r2SCAN+rVV10 gives rhombohedral Pd3Te8 [R-3] a bulk modulus B0 of 71 GPa. DFT (r2SCAN) predicts that hexagonal MnAl6Si2 [P-62m] has a largest atomic magnetic moment of 1.72 μB, a magnetisation μ0M of 0.00 T, an absolute DOS spin polarization at EF of 0.00 % and an E(lowest non-FM order) − E(FM) of -14 meV per magnetic atom. DFT (r2SCAN) gives orthorhombic TbMgGa3 [Cmcm] a formation energy of -0.54 eV per atom. hybrid DFT (HSE06) predicts that half-Heusler LiMgBi has a calculated Eg of 1.12 eV. In the lab, it shows a band gap of 0.4 eV (antifluorite type). r2SCAN+rVV10 gives monoclinic K2(SH)I [P2_1/m] a formation energy of -1.22 eV per atom. DFT (r2SCAN) predicts that orthorhombic Mg2AlSbN4 [Pmn2_1] has a single-particle level of the hole polaron measured from the VBM of 0.62 eV and an energy gain upon hole self-trapping of 0.24 eV. DFT (r2SCAN) gives Ba3Ga2O6 [I4/mmm] (gap: HSE06, wavelength: 589, thickness: 500) a calculated EP at the smallest direct gap of 2.33 eV. r2SCAN0 predicts that tetragonal Ba23Sr8PdO32 [P4/mmm] has an average volume per atom of 19.8 Å³ per atom. r2SCAN+U predicts that triclinic Rb7Na4Ce4CuF24 [P1] has a mass density of 4.01 g/cc and a formation energy with respect to competing phases of 75 meV/atom. DFT (r2SCAN) predicts that cubic YIrGa3 [Pm-3m] has an average volume per atom of 17.4 Å³ per atom. r2SCANh gives monoclinic Na4MgSi2Se6 [C2] a magnetic moment of 0.00 μB/atom. r2SCAN+U predicts that orthorhombic KBaFeO3 [Cmce] has a mass density of 4.33 g/cc and a formation energy with respect to competing phases of -44 meV/atom. r2SCAN+rVV10 predicts that orthorhombic PrAsTe [Pnma] has a G-modulus of 42 GPa and a modulus of elasticity in tension of 105 GPa. DFT (r2SCAN) gives a (100) slab of monoclinic Mg16Ga8AsP7N32 [Cm] a surface energy of 1.56 J m-2. a hybrid's calculation of manganese's light (HSE06 ΔSCF on r2SCAN+U's structure, scaled to measurement) gives orthorhombic anhydrous magnesium sulfate (MgSO4) [Pnma] a Mn²⁺ emission energy of 1.781 eV. r2SCAN+rVV10 predicts that the (211) surface of CeAsS [Pnma] has a surface energy of 0.83 J m-2. r2SCAN+rVV10 gives orthorhombic ScHf2Sb [Cmcm] a formation energy of -0.61 eV per atom. DFT (r2SCAN) gives beta-NiZn [Pm-3m] a bulk modulus B0 of 170 GPa. DD-RSH-CAM with spin-orbit coupling predicts that orthorhombic BaLaAgSe3 [Cmcm] has an offset of the lowest direct gap above the band gap calculated with DD-RSH-CAM of 0.34 eV. HSE06 with spin-orbit coupling where it matters, at 300 K predicts that monoclinic beryllium diphosphide (BeP2) [C2/c] has a HSE06 hole DOS mass of 0.66 m_e. DFT (r2SCAN) gives Nd2PtGe3 [Pmm2] a mass density of 8.74 g/cc, a formation energy with respect to competing phases of 37 meV/atom and a DOS at the Fermi level of 0.43 per eV per atom. DFT (r2SCAN) predicts that an interstitial oxygen atom (O_i) in cubic TiW3 [Fm-3m] has a change in cell volume induced by one extra oxygen atom of 7.0 Å³ and a change in total cell magnetisation on addition of one oxygen atom of 0.00 μB. DFT (r2SCAN) gives the (100) surface of Ti3TlN [Pm-3m] a surface energy of 1.68 J m-2. DFT (r2SCAN) gives WN2 [P6422] a magnetic moment of 0.00 μB/atom. the study of a defect (r2SCAN+rVV10, against HSE06's band edges) predicts that an interstitial magnesium atom (Mg_i) in orthorhombic Ag2GeTe2Se [Cmc2_1] has a defect formation enthalpy at mid-gap EF under the growth conditions most favourable to the defect of 1.56 eV and an energy to form the interstitial from its elemental reservoir at a mid-gap Fermi level of -1.08 eV. r2SCAN+rVV10 predicts that a neutral In vacancy in In2SnSe4 [C2/m] (In-rich) has a defect formation energy of 1.83 eV. DFT (r2SCAN) predicts that a (01-12) slab of corundum-type chromium sesquioxide has a surface energy of 1.63 J m-2. DFT-PBEsol predicts that monoclinic Be8SnSi8Sb15 [C2] has a bulk modulus B0 of 61 GPa. DFT (r2SCAN) predicts that tetragonal YZrPb [P4/nmm] has a mass density of 7.96 g/cc, a formation energy with respect to competing phases of -11 meV/atom, a cohesive energy per atom of 4.78 eV per atom and a DOS at the Fermi level of 0.60 per eV per atom. DFT (r2SCAN) gives hexagonal InMo3Te3 [P6_3/m] a magnetic moment of 0.00 μB/atom. DFT (r2SCAN) gives orthorhombic Co12Si18H [Amm2] (non-spin-polarized) a calculated Eg of 0.00 eV. DFT (r2SCAN) gives Mg2Cu3Ge [P63/mmc] a formation energy of -0.21 eV per atom.